Computed values

r2SCAN predicts that hexagonal TmAuGe [P63mc] has a colour parameter L* of 80, an a* (CIELAB colour) of -2, a b* of -4 and a CIELAB chroma C* of 4.
r2SCAN predicts that orthorhombic AgSe2 [Pnnm] (remark: metallic, and in good metals electrons carry most of the heat) has an electronic thermal conductivity LσT at 300 K (Wiedemann–Franz) of 21 W/m·K, a Pugh's ratio B/G of 3.49, a v_l of 3.54 km/s, a transverse wave speed c_T of 1.61 km/s, a mean sound velocity v_m of 1.82 km/s, a Debye temperature θ_D of 189 K and a minimum lattice thermal conductivity κ_min of 0.46 W/m·K.
r2SCAN predicts that orthorhombic Sr6Ag5Ga [Immm] has a width of the photon-energy range with hyperbolic dispersion of 0.00 eV and a mean imaginary part of the interband dielectric function from 800 to 2500 nm of 24.
HSE06 gives monoclinic Sr3In2Ge4 [C2/m] a calculated band gap of 0.0 eV.
r2SCAN predicts that 121Sb Mössbauer spectroscopy of hexagonal Hf6CoSb2 [P-62m] has a chemical isomer shift of antimony with respect to InSb of 2.35 mm/s, an eQV_zz(Sb) of 1.12 mm/s, a zz component of the Sb electric-field-gradient tensor in its principal axis system of -2.56 ×10²¹ V/m² and a Sb-site field-gradient asymmetry parameter of 0.00.
r2SCAN+rVV10 shifted to the HSE06 gap gives tetragonal CsKMg2P2 [P4mm] a refractive index extrapolated to infinite wavelength of 2.45, a clamped-ion dielectric permittivity ε(∞) of 6.01, a refractive index at 589 nm of 2.72, a birefringence in the long-wavelength limit of 0.006, a refractive-index anisotropy at 589 nm of 0.033 and an energy at which direct absorption first reaches 1 per micrometre of 2.39 eV.
r2SCAN gives tetragonal Ba2PdIrO6 [I4/m] a hole effective mass in the ab plane of 1.7 m_0 and a hole effective mass along c of 5.5 m_0.
r2SCAN gives orthorhombic Ti4Ir3Pd [Pmma] a volume of 15 Å³/atom.
r2SCAN predicts that Sc4V2Zn3C3 [C2/c] has an electron occupation of the 3d subshell per scandium atom of 1.9, an occupied Sc 3d band center relative to the Fermi level of -1.97 eV, an electron occupation of the 3d subshell per vanadium atom of 3.9, an occupied V 3d band center relative to the Fermi level of -2.12 eV, an electron occupation of the 3d subshell per zinc atom of 9.9 and an occupied Zn 3d band center relative to the Fermi level of -7.08 eV.
r2SCAN gives LuHPo [P-6m2] a hole effective mass in the ab plane of 0.18 m_0 and a hole effective mass along c of 0.89 m_0.
r2SCAN+U predicts that monoclinic NaFe(PO4)F [C2/c] has a volume of 11 Å³/atom. Experimentally, NaFe(PO4)F (Pbcn) has a volume of 12.87 Å³/atom (293 K, diffraction).
r2SCAN gives rhombohedral SrCaLa2In4 [R-3m] a resistivity × MFP, worst axis of 17.5 ×10⁻¹⁶ Ω m².
r2SCAN gives monoclinic La8Cu2In [C2/m] a La–Cu nearest-neighbor distance of 2.83 angstrom and a La–In nearest-neighbor distance of 3.39 angstrom.
r2SCAN predicts that rhombohedral YIrAl4Ge2 [R-3m] has a D(E_F) of 0.24 per eV per atom.
r2SCAN predicts that Na3Y(BO3)2 [P21/c] has a K_0 of 62 GPa.
r2SCAN+rVV10 gives hexagonal cesium cadmium bromide [P63/mmc] a conduction-band density-of-states effective mass of 0.34 m_0, a conduction band effective density of states N_c at 300 K of 5e+18 cm^-3, an E_CB2 − E_CB1 of 0.37 eV, an effective mass of holes of 1.5 m_0, a hole density-of-states effective mass of 5.6 m_0 and a valence-band effective DOS at 300 K of 3.4e+20 cm^-3.
r2SCAN predicts that CaMnFeP2 [I-4m2] has an unscreened plasma frequency of 1.68 eV, an RMS Fermi velocity of 2.62 ×10⁵ m/s, a product of resistivity and mean free path of 46.7 ×10⁻¹⁶ Ω m², a smallest principal plasma frequency of 1.57 eV, a plasma frequency along the direction where it is highest of 1.74 eV and a best-axis ρλ of 44.8 ×10⁻¹⁶ Ω m².
r2SCAN gives tetragonal HfCuGa5 [P4/mmm] a ΔH_f of -0.2 eV per atom.
r2SCAN+rVV10 gives rhombohedral SrThP2 [R-3m] a conduction-band density-of-states effective mass of 0.85 m_0, a conduction band effective density of states N_c at 300 K of 1.9e+19 cm^-3, an E_CB2 − E_CB1 of 1.93 eV, an effective mass of holes of 0.61 m_0, a hole density-of-states effective mass of 1.0 m_0 and a valence-band effective DOS at 300 K of 2.6e+19 cm^-3.
r2SCAN gives Ti5Sn3Si [P63/mcm] an imaginary part of the interband dielectric function at 3 eV of 15 and an imaginary part of the interband dielectric function at 5 eV of 12.
r2SCAN predicts that BaY4Al5 [P4/mmm] has a width of the photon-energy range with hyperbolic dispersion of 0.00 eV and a mean imaginary part of the interband dielectric function from 800 to 2500 nm of 26.
r2SCAN predicts that monoclinic Zr2NiGeSi [C2/m] has a stiffness matrix element C46 of 5.5 GPa.
r2SCAN shifted to the HSE06 gap predicts that tetragonal RbNaTcO4 [I-4] has a refractive index extrapolated to infinite wavelength of 1.63, a clamped-ion dielectric permittivity ε(∞) of 2.66, a refractive index at 589 nm of 1.64, a birefringence in the long-wavelength limit of 0.004, a refractive-index anisotropy at 589 nm of 0.018 and an energy at which direct absorption first reaches 1 per micrometre of 1.86 eV.
r2SCAN+U shifted to the HSE06 gap gives monoclinic Ba7Ca2Mn3Cr2O20 [C2/m] a refractive index extrapolated to infinite wavelength of 2.03, a clamped-ion dielectric permittivity ε(∞) of 4.11, a refractive index at 589 nm of 2.10, a birefringence in the long-wavelength limit of 0.094, a refractive-index anisotropy at 589 nm of 0.114 and an energy at which direct absorption first reaches 1 per micrometre of 2.30 eV.
r2SCAN predicts that Ag8Al3 [C2/m] has a 400–700 nm absorption cross section per volume of a sphere in water in the small-particle limit of 21 μm²/μm³ and a 700–1350 nm absorption cross section per volume of a sphere in water in the small-particle limit of 2.5 μm²/μm³.
r2SCAN+rVV10 gives monoclinic Fe2VSe4 [Cm] a density of 5.38 g/cm^3.
r2SCAN gives rhombohedral NaLi2RhF6 [R3] a hole effective mass in the ab plane of 37 m_0 and a hole effective mass along c of 18 m_0.
r2SCAN gives Ti8Al4CN3 [P-3m1] an electron occupation of the 3d subshell per titanium atom of 2.8, an occupied Ti 3d band center relative to the Fermi level of -2.40 eV, an electron occupation of the 3p subshell per aluminum atom of 2.4, an occupied Al 3p band center relative to the Fermi level of -2.85 eV, an electron occupation of the 2p subshell per carbon atom of 3.3 and an occupied C 2p band center relative to the Fermi level of -3.47 eV.
r2SCAN+rVV10 predicts that monoclinic Cs2PrSmSe4 [P2/m] has a m_e* along b of 0.45 m_0, an electron mass 3° off the a-axis of 0.46 m_0 and an effective electron mass at 3° to the ab-plane normal of 0.62 m_0.
r2SCAN+rVV10 gives cubic La3BiO [Pm-3m] an unscreened plasma frequency of 5.16 eV, an RMS Fermi velocity of 5.09 ×10⁵ m/s and a product of resistivity and mean free path of 9.99 ×10⁻¹⁶ Ω m².
r2SCAN+U shifted to the HSE06 gap gives monoclinic AgNiF4 [P21/c] a calculated onset–gap separation (E_onset − E_gap) of 0.22 eV, an energy at which direct absorption first reaches 10 per micrometre of 2.58 eV, a direct optical absorption coefficient α at λ = 589 nm of 0.00 per μm and an ideal PCE at 0.5 μm absorber thickness (direct transitions only) of 14.5 %.
r2SCAN gives rhombohedral Sc4Ru3Ge [R-3m] a ⟨V_Bader⟩(Sc) of 10.2 Å3, a ⟨V_Bader⟩(Ru) of 23.3 Å3 and a ⟨V_Bader⟩(Ge) of 23.0 Å3.